DFT results

## alpha-Ga4GeO8
r2SCAN results
lattice constant a: 12.22 Å
lattice constant b: 3.003 Å
lattice constant c: 9.398 Å
expt.: a = 12.169, b = 3.005, c = 9.414 Å (diffraction, on the paper's own axes)

## Ba2Sr3Au2O8 in Fmm2
HSE06 results
volume: 16 Å³/atom

## CrIr2Ru3 in Amm2
LDA results
density of states within about 0.4 eV of the Fermi level: 0.851 states/eV per atom

## FrKAg2Te2 in P-3m1, Bi substituting for Te, 1 in 8
HSE06 results
computed gap between filled and empty levels: 0.000 eV

## AgH3NBr in P21/m, Pb_Ag center, 1-in-8 replacement
PET-OMat-S+D3(BJ) (machine-learned potential) results
substitution energy: -0.3 eV

## (101)-oriented BaAl2Si2 surface in I4/mmm, 12.0 Å thick film
SOGGA results
density of states within about 0.2 eV of the Fermi level: 0.368 states/eV per atom

## (001)-oriented MnGeO3 surface in C2/c, 10.3 Å thick film
HISS results
remark: not the ground state
ionization potential: 6.7 eV

## Be2Hg8Se6Te3S in C2
PET-OMAD-S (machine-learned potential) results
volume: 27 Å³/atom

## SrIrZn2 in R3m, Y substituting for Sr, 1 in 8
HSE06 results
density of states within about 0.4 eV of the Fermi level: 0.376 states/eV per atom

## NbW4 in C2/m, (110) surface, 4.2 Å film
PBEsol results
density of states within about 0.2 eV of the Fermi level: 0.962 states/eV per atom

## La2CuZnSi2 in P-6m2
PBEsol results
lowest optical phonon at the zone centre (negative if imaginary): 91.63 cm⁻¹

## (100)-oriented SrLa5In6 surface in Immm, 8.3 Å thick film
HSE06 results
work function: 3.4 eV

## V10Co in C2/m
PBEsol results
remark: without LO-TO splitting
highest zone-center phonon: 302 cm-1

## Ir4ZnSn7 in Immm, close pair
PET-MAD-S 1.6 (machine-learned potential) results
interaction energy of the pair (negative for attraction): 0.081 eV

## (110)-oriented PtAuAg2 surface in Pmm2, 9.2 Å thick film
mBEEF results
remark: doubtful: the k-mesh, or the interpolation on it, may be too coarse
work function: 5.0 eV

## (010)-oriented Ba6PtAs2 surface in C2/m, 4.6 Å thick film
PBEsol results
surface energy: 0.5 J/m2

## Al2BAs3, (010)-cut slab, ~11 Å thick, indexed on the ordered crystal's axes, outermost As replaced by P
HSE06 results
computed band gap: 1.3 eV

## Hf4W2Al5Sn in P2/m, distant dopant pair
mBEEF results
density of states within about 0.4 eV of the Fermi level: 0.594 states/eV per atom

## InAlSb2 in R3m
r²SCAN+rVV10 results
computed band gap: 0.8 eV

## TiTaGe in P31m
OFR2 results
density of states within about 0.4 eV of the Fermi level: 0.774 states/eV per atom

## Ti4BN2 in Cmcm, C_N center, 1-in-12 replacement
HSE06 results
density of states within about 0.4 eV of the Fermi level: 0.310 states/eV per atom

## (010)-oriented PdTeSe surface in P21/m, 11.7 Å thick film
r2SCAN results
mean distance to the nearest neighbour: 2.527 Å
distance between the film's outermost nuclei: 9.996 Å
shortest distance between two atoms: 2.416 Å

## (101)-oriented NiCu4Al5 surface in P4/mmm, 11.6 Å thick film
PBEsol results
computed band gap: 0.0 eV

## (010)-oriented Sr2PdCuAs4 surface in Amm2, 11.0 Å thick film
HSE06 results
remark: doubtful: it includes the strain energy of another functional's geometry
surface energy: 0.8 J/m2

## (101)-oriented InGaTe2 surface in I4/mcm, 5.2 Å thick film
HSE06 results
electron affinity: 4.1 eV

## K3ReH6 in Fm-3m, Sr_K center (6-fold site), 1-in-12 replacement
LAK results
remark: doubtful: it includes the strain energy of another functional's geometry
substitution energy: -0.3 eV

## Hg4SSe2Te in I-42m, H_i^{0} center, 32-atom supercell, elemental reference states
MACE-MPA-0 (machine-learned potential) results
formation energy: 0.3 eV

## (10-10)-oriented Fe2Co2PtNi surface in P-3m1, 14.0 Å thick film
r2SCAN results
mean distance to the nearest neighbour: 2.406 Å
distance between the film's outermost nuclei: 12.76 Å
shortest distance between two atoms: 2.285 Å

## Ti7MoC4 in R3m, V_C^{0} center (next to 6 Ti), 24-atom supercell, elemental reference states
r²SCAN+SOC results
formation energy: 3.0 eV

## NiAs-type SnCu in P63/mmc
LAK results
density of states within about 0.4 eV of the Fermi level: 0.292 states/eV per atom

## CrMn2Si in Fm-3m, (110) surface, 9.8 Å film
PBEsol results
remark: doubtful
surface energy: 2.9 J/m2

## NaCd2GaO4 in I-42m, O_i^{0} center, 40 atoms per supercell
r2SCAN results
computed widest gap near the Fermi level: 1.111 eV
computed gap between filled and empty levels: 1.111 eV